AlBe<sub>2</sub>B<sub>2</sub> (space group I4/mmm, tetragonal) by r²SCAN -> magnetic moment 0.0 μB/atom
Sc3Ni15Rh5P6 (space group R3m) by r²SCAN -> root-mean-square Fermi velocity 1.48 10⁵ m/s
CuAuI2 (space group C2/m) by r²SCAN+rVV10 -> volume 30 Å³/atom
HfKCsCl<sub>6</sub> (space group F-43m, cubic) by r²SCAN -> density 3.44 g/cm³, energy above competing phases 12 meV/atom, cohesive energy 4.04 eV/atom
Y<sub>2</sub>C<sub>2</sub>O<sub>10</sub>S (space group C2/c, monoclinic) by G0W0 with spin-orbit coupling -> calculated band gap 8.4 eV
NaSn2Br5 (space group P21/m) by r²SCAN+rVV10 -> formation energy -1.0 eV/atom
HfLaNS<sub>2</sub> (space group Pnma, orthorhombic) by r²SCAN -> magnetic moment 0.0 μB/atom
CaYO<sub>4</sub>B (space group Pnma, orthorhombic) by r²SCAN -> density 3.77 g/cm³, energy above competing phases -8 meV/atom, cohesive energy 6.78 eV/atom
MgCu<sub>2</sub>SiSe<sub>4</sub> (space group I-4, tetragonal) by HSE06 -> formation energy -0.7 eV/atom
PbCl<sub>2</sub> (space group Fm-3m, cubic) by HSE06 -> calculated least direct gap 5.07 eV [lab value: PbCl2 (Pnma): band gap = 4.86 eV (probably a direct gap, at an unstated temperature, from optical spectra, on microcrystals embedded in NaCl)]
lepidocrocite-type VO<sub>2</sub>H (space group Cmc2<sub>1</sub>, orthorhombic) by r²SCAN+D4 -> volume 9 Å³/atom
AlZnBaI<sub>7</sub> (space group P1, triclinic) by r²SCAN+rVV10 -> formation energy -1.1 eV/atom
BiBa<sub>2</sub>TlS<sub>4</sub> (space group Cm, monoclinic) by an optimally tuned hybrid (PBE-based, with a spin-orbit correction) -> calculated excess of the least direct gap over the band gap, by the optimally tuned hybrid 0.00 eV
rutile VO2 (space group P42/mnm), bands: r2scan, kelvin: 600 by r²SCAN+DMFT on the frontier bands at 600 K, paramagnetic -> paramagnet's gap by DMFT on the frontier bands 0.0 eV [lab value: VO2 (monoclinic M1, P21/c): band gap = 0.7 eV (approximate, insulating phase below 68 C)]
Cr<sub>3</sub>MgNa<sub>4</sub>O<sub>12</sub> (space group I-4, tetragonal), temperature: 300 by Boltzmann equation in PET-MAD, on a structure that the potential relaxed and DFT didn't -> mean lattice thermal conductivity at 300 K by the Boltzmann equation in a learned potential 0.92 W/(m K), lattice thermal conductivity in its best direction at 300 K by the Boltzmann equation in a learned potential 1.03 W/(m K), lattice thermal conductivity in its worst direction at 300 K by the Boltzmann equation in a learned potential 0.70 W/(m K), ratio of the best direction's lattice thermal conductivity to the worst's at 300 K by the Boltzmann equation in a learned potential 1.46, mean lattice thermal conductivity with one isotope of each element at 300 K by the Boltzmann equation in a learned potential 0.92 W/(m K), mean width of the phonons, as a share of their frequency, at 300 K by the Boltzmann equation in a learned potential 6.8 %
ordered Sr<sub>0.5</sub>Ca<sub>0.5</sub>PbTe<sub>2</sub> (space group P4/mmm, tetragonal) by r²SCAN -> formation energy -1.2 eV/atom
Ag<sub>2</sub>BaSiS<sub>4</sub> (space group I-42m, tetragonal) by DD-r²SCANH with spin-orbit coupling -> calculated band gap 2.5 eV [lab value: band gap = 2.2 eV (powder, diffuse reflectance)]
Li3Ge2 (space group P4/mbm) by PBEsol -> volume 16 Å³/atom
MoScC<sub>2</sub> (space group P6<sub>3</sub>/mmc, hexagonal) by linear response in r²SCAN -> electron-phonon coupling λ 2.71
TiSrN<sub>2</sub> (space group P4/nmm, tetragonal) by PBEsol, at 300 K with vibrations -> volume at 300 K with vibrations by PBEsol 14.36 Å³ per atom
TlPbAs (space group P-3m1) by r²SCAN+rVV10 -> magnetic moment 0.0 μB/atom
Ni<sub>20</sub>Mg<sub>3</sub>P<sub>6</sub> (space group Fm-3m, cubic) by r²SCAN -> density 7.15 g/cm³, energy above competing phases -55 meV/atom, cohesive energy 4.56 eV/atom, states at Fermi level 0.17 per eV per atom
ZrRhBi (space group F-43m) by rev-vdW-DF2 -> volume 22 Å³/atom
Ba2Bi2Sb (space group Imm2) by linear response in PBEsol -> electron-phonon coupling λ 1.08